DFT results

compound & symmetry & system & functional & remark & result & measured \\
\hline
orthorhombic In$_{2}$Te$_{5}$ (diindium pentatelluride) & Cmc2$_{1}$, no. 36 & - & rev-vdW-DF2 & doubtful & reciprocal of the direction-averaged inverse hole effective mass 0.354 m_0 & - \\
trigonal PtNiAl$_{3}$ & P3m1, no. 156 & - & DFT (PBE) & - & bulk modulus B$_{0}$ 139 GPa & - \\
trigonal MgHg$_{3}$Zn$_{2}$O$_{6}$ & P3m1, no. 156 & Ga atom occupying a Zn lattice site (site 2 of 2), on 1 of 6 sublattice sites & DFT (LDA) & doubtful: it includes the strain energy of another functional's geometry & ΔE$_{sub}$ -1.68 eV & - \\
TiTaSiGe & Cm & - & DFT (PBE) & - & cell volume per atom 16.1 Å3/atom & - \\
NaMnO2 & P2/c & Zn substituting for Mn, 1 in 8 & DFT (PBE) & - & ΔE$_{sub}$ 1.55 eV & - \\
trigonal TaWC & P3m1, no. 156 & neutral antisite Ta on the W sublattice, supercell size: 27 atoms, reference: pure elements & PET-OMat-S (machine-learned potential) & - & defect formation enthalpy ΔH$_{f}$ -0.86 eV & - \\
tetragonal TiBrCl & P4/nmm, no. 129 & neutral antisite Ti on the Br sublattice, supercell size: 24 atoms, reference: pure elements & RPBE & doubtful: it includes the strain energy of another functional's geometry & defect formation enthalpy ΔH$_{f}$ 3.88 eV & - \\
Ge3N4 & P31c & neutral N vacancy (site 4 of 4), 28-atom cell, Ge-rich & DFT (r2SCAN) & - & defect formation enthalpy ΔH$_{f}$ 3.02 eV & - \\
Ga4LuIn3O12 & R3 & - & SevenNet-l3i5 (machine-learned potential) & doubtful: the cell and its end members may not have kept one structure & mixing enthalpy with respect to R3 GaLuO$_{3}$ and R3 GaInO$_{3}$ 3.116 meV atom⁻¹ & - \\
orthorhombic CoFe(100) slab & Cmmm, no. 65 & 9.7 Å thick film & DFT (PBE) & - & electronic density of states near the Fermi level (within about 0.2 eV) 1.108 states/eV per atom; spin polarization near the Fermi level -54.78 %; highest spin magnetic moment among all atomic sites 2.853 μ_B & - \\
InCu3O2 & R-3m & Zn substituting for In, 1 in 4 & DFT (PBE) & - & length of lattice vector a 5.905 angstrom; c 9.470 angstrom; average bond length at the dopant site (2 nearest neighbors) 2.051 angstrom; change in cell volume per atom -4.493 % & - \\
trigonal SnGe$_{2}$SeTe$_{2}$(11-20) slab & P3m1, no. 156 & 8.4 Å thick film & DFT (PBEsol) & - & average nearest-neighbor distance 2.718 angstrom; slab thickness d between the centres of the outermost atoms 6.633 angstrom; separation of the closest pair of atoms 2.580 angstrom & - \\
trigonal HfTaNbC$_{3}$ & P3m1, no. 156 & Lu atom occupying a Hf lattice site, on 1 of 4 sublattice sites & DFT (PBE) & - & electronic density of states near the Fermi level (within about 0.4 eV) 0.277 states/eV per atom & - \\
hexagonal NbWS$_{4}$ & P-6m2, no. 187 & Sc atom occupying a Nb lattice site, on 1 of 4 sublattice sites & DFT (PBE) & - & electronic density of states near the Fermi level (within about 0.4 eV) 0.273 states/eV per atom & - \\
orthorhombic SrNiO$_{2}$ & Cmcm, no. 63 & - & DFT (PBEsol) & - & cell volume per atom 13.7 Å3/atom & volume 14.34 Å³/atom (diffraction) \\
zincblende tin carbide(110) slab & - & 8.9 Å thick hydrogen-passivated film & HSE06@PBE & - & calculated band gap 2.52 eV & - \\
trigonal MoSeTe & P-3m1, no. 164 & 2D sheet, 2-layer-thick film & HSE06@PBE & - & electron affinity 4.05 eV & - \\
hexagonal ordered MoS$_{0.5}$Se$_{1.5}$ & P-6m2, no. 187 & neutral antisite Se on the Mo sublattice (site 2 of 3), 36 atoms per supercell & GFN1-xTB (tight binding) & doubtful: it relaxed to a cell whose proportions differ from the given one's by over 8% & calculated electronic gap between occupied and empty levels 0.000 eV & - \\
monoclinic Lu$_{6}$TaNbO$_{14}$ & C2/m, no. 12 & - & DFT (PBE) & - & cell volume per atom 12.6 Å3/atom & - \\
monoclinic ordered WS$_{0.5}$Se$_{1.5}$ & C2/m, no. 12 & 2D sheet, layer number N = 1 & HSE06@PBE & doubtful & electron affinity 3.09 eV & - \\
fluorite MgF2 & Fm-3m & - & GW (G₀W₀@PBEsol) & - & calculated band gap 10.18 eV & MgF2 (P42/mnm): band gap 12.0 eV \\
Ir (iridium) & - & (111) surface slab, approx. thickness 11 Å, Ru instead of the outermost Ir & vdW-DF & - & calculated band gap 0.00 eV & - \\
Ir2P & Fm-3m & (111) surface, 19.4 Å film & DFT (LDA) & - & work function φ 5.33 eV & - \\
monoclinic ZrTiN$_{2}$Cl$_{2}$ & P2/m, no. 10 & 2D sheet, 2-layer-thick film & HSEsol & doubtful: the step to a band edge, which was taken from another method's bands, may not hold here & calculated direct band gap 2.575 eV & - \\